Lattice constant a, by material and method

### tetragonal LiYO2 (I41/amd)
| source | value | notes |
|---|---|---|
| DFT-r2SCAN | 4.427 Å | calculated |
| DFT-PBEsol | 4.407 Å | calculated |
| DFT-HSE06 | 4.403 Å | calculated |
| experiment | 4.44 Å | tetragonal, powder, metastable, quenched from above 900 C |

### GdRh2Si2 (I4/mmm)
| source | value | notes |
|---|---|---|
| PBE0 | 4.038 Å | calculated |
| DFT-PBE | 4.071 Å | calculated |
| DFT (LDA) | 3.992 Å | calculated |
| r2SCANh | 4.041 Å | calculated |
| DFT-HSE06 | 4.038 Å | calculated |
| experiment | 4.042 Å | ThCr2Si2-type tetragonal, powder X-ray diffraction |

### Cu2S (P43212)
| source | value | notes |
|---|---|---|
| DFT-PBEsol | 4.039 Å | calculated |
| DFT-r2SCAN | 4.06 Å | calculated |
| experiment | 3.996 Å | diffraction |

### gahnite (ZnAl2O4)
| source | value | notes |
|---|---|---|
| PBE0 | 8.079 Å | calculated |
| DFT-HSE06 | 8.083 Å | calculated |
| DFT-PBE | 8.177 Å | calculated |
| DFT-PBEsol | 8.098 Å | calculated |
| vdW-DF-cx | 8.111 Å | calculated |
| experiment | 8.085 Å | gahnite, spinel, 299 K, X-ray diffraction |

### Tl2PdCl4 (P4/mmm)
| source | value | notes |
|---|---|---|
| DFT-PBE | 7.247 Å | calculated |
| experiment | 7.163 Å | diffraction |

### GdHg (Pm-3m)
| source | value | notes |
|---|---|---|
| DFT-PBEsol | 3.691 Å | calculated |
| experiment | 3.719 Å | CsCl type, 298 K |

### CaZn5 (P6/mmm)
| source | value | notes |
|---|---|---|
| DFT-PBE | 5.409 Å | calculated |
| DFT-PBEsol | 5.293 Å | calculated |
| experiment | 5.371 Å | D2d |
| experiment | 5.416 Å | CaZn5 type |
| experiment | 5.39 Å | D2d |
| experiment | 5.405 Å | - |

### MnFe2O4 (Fd-3m)
| source | value | notes |
|---|---|---|
| DFT-PBEsol | 8.134 Å | calculated |
| experiment | 8.507 Å | partially inverse spinel |